First-principles data

1. MgZr3N4 (Pm-3m, No. 221): r2SCAN formation energy -1.81 eV/atom
2. rock-salt manganous oxide (Fm-3m, No. 225), (100) face, on: cation: r2SCAN+U adsorption energy of H2O on a metal or metalloid ion -0.53 eV, adsorption energy of NH3 on a metal or metalloid ion -0.54 eV, adsorption energy of H2O on a metal or metalloid ion less that of NH3 0.01 eV
3. Heusler LiPd2Ge, (221) face: r2SCAN work function 3.82 eV
4. SrCa2Zn (P4mm, No. 99): r2SCAN bulk modulus 21 GPa
5. Cs2Mg2Te3 (C2/m, No. 12): G0W0 with spin-orbit coupling theoretical band gap 3.30 eV
6. CaSc35Sb18P18 (P3m1, No. 156): r2SCAN density 4.54 g/cm³, energy above competing phases 33 meV/atom, cohesive energy 4.84 eV/atom, states at Fermi level 0.26 per eV per atom
7. Co2MnGe (Fm-3m, No. 225), (331) face: r2SCAN surface energy 2.27 J/m2
8. Ca2MgSi2O7 (dicalcium magnesium disilicate) (P-421m, No. 113): r2SCAN+rVV10 formation energy -3.26 eV/atom; vs measured: formation enthalpy = -3864.8 kJ/mol, or -3.338 eV/atom (akermanite, 298 K)
9. Y6MgSi2S14 (P3, No. 143): r2SCAN density 3.68 g/cm³, energy above competing phases -4 meV/atom, cohesive energy 5.28 eV/atom; vs measured: Y6MgSi2S14 (hexagonal, P63): density = 3.745 g/cm³ (single crystal, calculated from X-ray cell)
10. Nb2Te2S (P21/m, No. 11): r2SCAN+rVV10 density 6.94 g/cm³, energy above competing phases 31 meV/atom, cohesive energy 5.12 eV/atom, states at Fermi level 0.37 per eV per atom
11. Fe3Co4Si (I4/mmm, No. 139), (114) face: r2SCAN work function 4.85 eV
12. LaNi2In2 (C2/m, No. 12), (40-1) face, no spin: r2SCAN+rVV10 work function 3.85 eV
13. CeNi2Si3 (I4/mmm, No. 139): PBEsol net magnetic moment 0.00 μB/atom
14. Mn3Al4 (Immm): r2SCAN volume 14.4 Å³/atom
15. BiTiNbO6 (P1): r2SCAN+U mass that the first step gives off as O2 5.4 %
16. Ho(TeO3)Cl (Pnma): r2SCAN+rVV10 shear modulus 18 GPa, Young's modulus 49 GPa
17. MgCoGe2O6 (C2/c, No. 15): r2SCAN+U bulk modulus 133 GPa
18. TlNd4Te3 (I4/mmm): r2SCAN+rVV10 bulk modulus 61 GPa
19. ZrMoAl (Amm2), (100) surface: r2SCAN surface energy 2.02 J/m2
20. AgIn2SbTe2 (I-4m2): HSE06 complexity factor of the holes in HSE06 0.6, hole mass in HSE06, in the lightest direction 0.39 mₑ, hole mass in HSE06, in the heaviest direction 0.46 mₑ, least vertical distance from the holes' band to the next, near its edge, in HSE06 0.07 eV, assured complexity factor of the holes in HSE06 0.6, assured density-of-states mass of the holes in HSE06 0.31 mₑ
21. SrRh2O4 (Fd-3m, No. 227): r2SCAN net magnetic moment 0.00 μB/atom
22. L12 VIr3, (221) face: r2SCAN work function 4.86 eV
23. HfW2O8 (hafnium tungstate) (C2/c, No. 15): HSE06 theoretical least direct gap 5.12 eV, density 7.86 g/cm³, energy above competing phases 37 meV/atom
24. Ca35RuN12Te18 (P1, No. 1), (1-20) face: r2SCAN+rVV10 surface energy 0.74 J/m2
25. GaAl3P4 (P-43m, No. 215), Co replacing Al (Co_Al): the study of a defect in HSE06 (with r2SCAN's lattice and size correction) defect's acceptor level by HSE06, above the valence-band top 0.41 eV, defect's deepest level by HSE06, from the nearer band edge 0.41 eV
26. CuCrAs2S6 (P-31c, No. 163): r2SCAN+rVV10 formation energy -0.28 eV/atom
27. Cu2InSe2S (P-3m1, No. 164), (01-11) face: r2SCAN surface energy 0.21 J/m2
28. příbramite (CuSbSe2) (Pnma): r2SCAN+rVV10 shear modulus 25 GPa, Young's modulus 63 GPa; vs measured: Young's modulus = 53 GPa
29. α-hafnium metal: r2SCAN net magnetic moment 0.00 μB/atom
30. Cu3AsSe2S2 (C2, No. 5): HSE06 theoretical band gap 0.77 eV
31. BaGaAlSe4 (P4/nbm, No. 125): r2SCAN+rVV10 bulk modulus 33 GPa
32. CsMoN2 (Pbcm, No. 57): r2SCAN formation energy -0.59 eV/atom